At the r2SCAN level, CaThTa2O8 [C2] shows a highest vibration at Γ, without the longitudinal shift of 812 cm⁻¹, a strongest Raman line between 700 and 1400 cm⁻¹ of 812 cm⁻¹, a scattering efficiency of the strongest Raman line between 700 and 1400 cm⁻¹ of 151.4 10⁻⁹ per cm and steradian, a scattering efficiency of all the Raman lines between 700 and 1400 cm⁻¹, longitudinal ones aside of 173.9 10⁻⁹ per cm and steradian and a share of the strongest Raman line between 700 and 1400 cm⁻¹ in the spectrum's area of 20 %. At the r²SCAN+rVV10 level, Ba3GaS4Cl [I4/mcm] shows a highest vibration at Γ, without the longitudinal shift of 364 cm⁻¹, a strongest Raman line between 120 and 400 cm⁻¹ of 363 cm⁻¹, a scattering efficiency of the strongest Raman line between 120 and 400 cm⁻¹ of 185.6 10⁻⁹ per cm and steradian, a scattering efficiency of all the Raman lines between 120 and 400 cm⁻¹, longitudinal ones aside of 449.2 10⁻⁹ per cm and steradian and a share of the strongest Raman line between 120 and 400 cm⁻¹ in the spectrum's area of 36 %. At the r2SCAN level, CaCu2Zn3 [P6/mmm] shows a highest vibration at Γ, without the longitudinal shift of 244 cm⁻¹, a lowest optical vibration of 100 cm⁻¹ and a frequency of Ca in step with its own copies of 170 cm⁻¹. According to r2SCAN, Sc2Ir5SiB2 [P4/mbm] has a highest vibration at Γ, without the longitudinal shift of 569 cm⁻¹, a lowest optical vibration of 82 cm⁻¹ and a frequency of Sc in step with its own copies of 239 cm⁻¹. At the r2SCAN level, NaLu2AuO4 [P-3m1] shows a highest vibration at Γ, without the longitudinal shift of 655 cm⁻¹, a frequency of the strongest Raman line of 398 cm⁻¹, a scattering efficiency of the strongest Raman line above 50 cm⁻¹ of 71.7 10⁻⁹ per cm and steradian, a scattering efficiency of all the Raman lines above 50 cm⁻¹, longitudinal ones aside of 172.5 10⁻⁹ per cm and steradian and a share of the strongest Raman line in the area of all above 50 cm⁻¹, longitudinal ones aside of 42 %. At the r²SCAN+rVV10 level, Cs2LiAlCl6 [Fm-3m] shows a highest vibration at Γ, without the longitudinal shift of 335 cm⁻¹, a strongest Raman line between 120 and 400 cm⁻¹ of 293 cm⁻¹, a scattering efficiency of the strongest Raman line between 120 and 400 cm⁻¹ of 51.0 10⁻⁹ per cm and steradian, a scattering efficiency of all the Raman lines between 120 and 400 cm⁻¹, longitudinal ones aside of 80.3 10⁻⁹ per cm and steradian and a share of the strongest Raman line between 120 and 400 cm⁻¹ in the spectrum's area of 59 %. According to r2SCAN, NbBO4 [I41/amd] has a highest vibration at Γ, without the longitudinal shift of 986 cm⁻¹, a strongest Raman line between 120 and 400 cm⁻¹ of 239 cm⁻¹, a scattering efficiency of the strongest Raman line between 120 and 400 cm⁻¹ of 99.1 10⁻⁹ per cm and steradian, a scattering efficiency of all the Raman lines between 120 and 400 cm⁻¹, longitudinal ones aside of 143.9 10⁻⁹ per cm and steradian and a share of the strongest Raman line between 120 and 400 cm⁻¹ in the spectrum's area of 7 %. At the r2SCAN level, Ta2N3 [P-4m2] shows a highest vibration at Γ, without the longitudinal shift of 788 cm⁻¹, a lowest optical vibration of 132 cm⁻¹ and a root-mean-square frequency of the vibrations of 455 cm⁻¹. At the r2SCAN level, LiWH4 [I41/amd] shows a highest vibration at Γ, without the longitudinal shift of 1699 cm⁻¹ and a lowest optical vibration of -114 cm⁻¹. At the r2SCAN level, CaCu5 [P6/mmm] shows a highest vibration at Γ, without the longitudinal shift of 262 cm⁻¹, a lowest optical vibration of 102 cm⁻¹ and a frequency of Ca in step with its own copies of 166 cm⁻¹. At the r2SCAN level, CaTiN2 [P4/nmm] shows a highest vibration at Γ, without the longitudinal shift of 847 cm⁻¹, a lowest optical vibration of 129 cm⁻¹ and a root-mean-square frequency of the vibrations of 403 cm⁻¹. According to r²SCAN+rVV10, CsBeBr3 [Immm] has a highest vibration at Γ, without the longitudinal shift of 563 cm⁻¹, a strongest Raman line between 120 and 400 cm⁻¹ of 191 cm⁻¹, a scattering efficiency of the strongest Raman line between 120 and 400 cm⁻¹ of 78.8 10⁻⁹ per cm and steradian, a scattering efficiency of all the Raman lines between 120 and 400 cm⁻¹, longitudinal ones aside of 113.5 10⁻⁹ per cm and steradian and a share of the strongest Raman line between 120 and 400 cm⁻¹ in the spectrum's area of 40 %. According to r2SCAN, tetragonal tin(II) fluoride has a highest vibration at Γ, without the longitudinal shift of 451 cm⁻¹, a strongest Raman line between 120 and 400 cm⁻¹ of 372 cm⁻¹, a scattering efficiency of the strongest Raman line between 120 and 400 cm⁻¹ of 93.0 10⁻⁹ per cm and steradian, a scattering efficiency of all the Raman lines between 120 and 400 cm⁻¹, longitudinal ones aside of 138.1 10⁻⁹ per cm and steradian and a share of the strongest Raman line between 120 and 400 cm⁻¹ in the spectrum's area of 28 %. At the r2SCAN level, NbFeP [Pnma] shows a highest vibration at Γ, without the longitudinal shift of 437 cm⁻¹, a lowest optical vibration of 144 cm⁻¹ and a root-mean-square frequency of the vibrations of 292 cm⁻¹. According to r2SCAN, layered perovskite strontium pyroniobate [Cmc21] has a highest vibration at Γ, without the longitudinal shift of 859 cm⁻¹, a strongest Raman line between 120 and 400 cm⁻¹ of 215 cm⁻¹, a scattering efficiency of the strongest Raman line between 120 and 400 cm⁻¹ of 222.6 10⁻⁹ per cm and steradian, a scattering efficiency of all the Raman lines between 120 and 400 cm⁻¹, longitudinal ones aside of 966.4 10⁻⁹ per cm and steradian and a share of the strongest Raman line between 120 and 400 cm⁻¹ in the spectrum's area of 9 %. Measurements on it find a highest zone-centre phonon of 864.9 cm⁻¹ (300 K, Raman scattering). According to r²SCAN+rVV10, layered LCO has a highest vibration at Γ, without the longitudinal shift of 613 cm⁻¹, a frequency of the strongest infrared line of 557 cm⁻¹, a share of the strongest infrared line in the strength of all of 58 %, a strength of the strongest infrared line of 1341 km/mol per formula unit and a strength per volume of all the infrared lines of 73.26 km/mol per Å³. In experiments on LiCoO2 (R-3m), the highest zone-centre phonon is 595 cm⁻¹ (rhombohedral layered, Raman spectroscopy). At the r2SCAN level, KIO3 [R3] shows a highest vibration at Γ, without the longitudinal shift of 797 cm⁻¹, a scattering efficiency of the strongest Raman line between 700 and 1400 cm⁻¹ of 1038.4 10⁻⁹ per cm and steradian, a scattering efficiency of all the Raman lines between 700 and 1400 cm⁻¹, longitudinal ones aside of 2275.1 10⁻⁹ per cm and steradian and a share of the strongest Raman line between 700 and 1400 cm⁻¹ in the spectrum's area of 33 %. At the r²SCAN+rVV10 level, bismoclite (bismuth chloride oxide) shows a highest vibration at Γ, without the longitudinal shift of 487 cm⁻¹, a strongest Raman line between 120 and 400 cm⁻¹ of 149 cm⁻¹, a scattering efficiency of the strongest Raman line between 120 and 400 cm⁻¹ of 786.4 10⁻⁹ per cm and steradian, a scattering efficiency of all the Raman lines between 120 and 400 cm⁻¹, longitudinal ones aside of 1181.7 10⁻⁹ per cm and steradian and a share of the strongest Raman line between 120 and 400 cm⁻¹ in the spectrum's area of 52 %. According to r2SCAN, orthorhombic silicon disulfide has a highest vibration at Γ, without the longitudinal shift of 623 cm⁻¹, a strongest Raman line between 120 and 400 cm⁻¹ of 132 cm⁻¹, a scattering efficiency of the strongest Raman line between 120 and 400 cm⁻¹ of 239.8 10⁻⁹ per cm and steradian, a scattering efficiency of all the Raman lines between 120 and 400 cm⁻¹, longitudinal ones aside of 403.0 10⁻⁹ per cm and steradian and a share of the strongest Raman line between 120 and 400 cm⁻¹ in the spectrum's area of 25 %. In experiments on it, the highest zone-centre phonon is 630 cm⁻¹ (bulk chain structure of edge-sharing tetrahedra, Raman). According to r²SCAN+rVV10, AlSeBr [Pnma] has a highest vibration at Γ, without the longitudinal shift of 467 cm⁻¹, a strongest Raman line between 120 and 400 cm⁻¹ of 156 cm⁻¹, a scattering efficiency of the strongest Raman line between 120 and 400 cm⁻¹ of 675.2 10⁻⁹ per cm and steradian, a scattering efficiency of all the Raman lines between 120 and 400 cm⁻¹, longitudinal ones aside of 763.9 10⁻⁹ per cm and steradian and a share of the strongest Raman line between 120 and 400 cm⁻¹ in the spectrum's area of 53 %. According to r²SCAN+rVV10, RbClF4 [I4/mcm] has a highest vibration at Γ, without the longitudinal shift of 539 cm⁻¹, a strongest Raman line between 120 and 400 cm⁻¹ of 395 cm⁻¹, a scattering efficiency of the strongest Raman line between 120 and 400 cm⁻¹ of 116.0 10⁻⁹ per cm and steradian, a scattering efficiency of all the Raman lines between 120 and 400 cm⁻¹, longitudinal ones aside of 355.1 10⁻⁹ per cm and steradian and a share of the strongest Raman line between 120 and 400 cm⁻¹ in the spectrum's area of 21 %. According to r2SCAN, β-erbium dihydride [Fm-3m] has a highest vibration at Γ, without the longitudinal shift of 1179 cm⁻¹, a lowest optical vibration of 941 cm⁻¹ and a frequency of H with the other atoms held of 1064 cm⁻¹. At the r2SCAN level, CaWO4 [I41/a] shows a highest vibration at Γ, without the longitudinal shift of 925 cm⁻¹, a strongest Raman line between 700 and 1400 cm⁻¹ of 920 cm⁻¹, a scattering efficiency of the strongest Raman line between 700 and 1400 cm⁻¹ of 341.8 10⁻⁹ per cm and steradian, a scattering efficiency of all the Raman lines between 700 and 1400 cm⁻¹, longitudinal ones aside of 396.0 10⁻⁹ per cm and steradian and a share of the strongest Raman line between 700 and 1400 cm⁻¹ in the spectrum's area of 38 %. In the lab, CaWO4 (I41/a) shows a highest zone-centre phonon of 910 cm⁻¹ (spontaneous Raman). According to r2SCAN, LaY2Si2 [Cmmm] has a highest vibration at Γ, without the longitudinal shift of 350 cm⁻¹, a lowest optical vibration of 81 cm⁻¹ and a frequency of La in step with its own copies of 82 cm⁻¹. According to r2SCAN, NiSi4 [R-3m] has a highest vibration at Γ, without the longitudinal shift of 512 cm⁻¹, a lowest optical vibration of 56 cm⁻¹ and a root-mean-square frequency of the vibrations of 321 cm⁻¹. According to r²SCAN+rVV10, aluminium oxybromide (AlOBr) [Pmmn] has a highest vibration at Γ, without the longitudinal shift of 793 cm⁻¹, a strongest Raman line between 120 and 400 cm⁻¹ of 166 cm⁻¹, a scattering efficiency of the strongest Raman line between 120 and 400 cm⁻¹ of 198.5 10⁻⁹ per cm and steradian, a scattering efficiency of all the Raman lines between 120 and 400 cm⁻¹, longitudinal ones aside of 199.6 10⁻⁹ per cm and steradian and a share of the strongest Raman line between 120 and 400 cm⁻¹ in the spectrum's area of 73 %. At the r2SCAN level, K2Li2TiSe4 [Ibam] shows a highest vibration at Γ, without the longitudinal shift of 407 cm⁻¹, a frequency of the strongest Raman line of 222 cm⁻¹, a scattering efficiency of the strongest Raman line above 50 cm⁻¹ of 599.6 10⁻⁹ per cm and steradian, a scattering efficiency of all the Raman lines above 50 cm⁻¹, longitudinal ones aside of 1523.6 10⁻⁹ per cm and steradian and a share of the strongest Raman line in the area of all above 50 cm⁻¹, longitudinal ones aside of 39 %. At the r2SCAN level, sodium antimonite (NaSbO2) [P21] shows a highest vibration at Γ, without the longitudinal shift of 676 cm⁻¹, a frequency of the strongest Raman line of 676 cm⁻¹, a scattering efficiency of the strongest Raman line above 50 cm⁻¹ of 601.8 10⁻⁹ per cm and steradian, a scattering efficiency of all the Raman lines above 50 cm⁻¹, longitudinal ones aside of 1995.9 10⁻⁹ per cm and steradian and a share of the strongest Raman line in the area of all above 50 cm⁻¹, longitudinal ones aside of 30 %. According to r²SCAN+rVV10, lanthanum oxyiodide (LaOI) [P4/nmm] has a highest vibration at Γ, without the longitudinal shift of 460 cm⁻¹, a strongest Raman line between 120 and 400 cm⁻¹ of 310 cm⁻¹, a scattering efficiency of the strongest Raman line between 120 and 400 cm⁻¹ of 133.3 10⁻⁹ per cm and steradian, a scattering efficiency of all the Raman lines between 120 and 400 cm⁻¹, longitudinal ones aside of 143.2 10⁻⁹ per cm and steradian and a share of the strongest Raman line between 120 and 400 cm⁻¹ in the spectrum's area of 19 %. At the r2SCAN level, MgNi2H3 [I4/mmm] shows a highest vibration at Γ, without the longitudinal shift of 1787 cm⁻¹, a lowest optical vibration of 177 cm⁻¹ and a frequency of H in step with its own copies of 985 cm⁻¹. At the r2SCAN level, Li3AuN4 [P-3m1] shows a highest vibration at Γ, without the longitudinal shift of 1978 cm⁻¹, a lowest optical vibration of 51 cm⁻¹ and a root-mean-square frequency of the vibrations of 628 cm⁻¹. According to r2SCAN, Li2RuSi3 [P63/mmc] has a highest vibration at Γ, without the longitudinal shift of 494 cm⁻¹, a lowest optical vibration of 119 cm⁻¹ and a root-mean-square frequency of the vibrations of 274 cm⁻¹.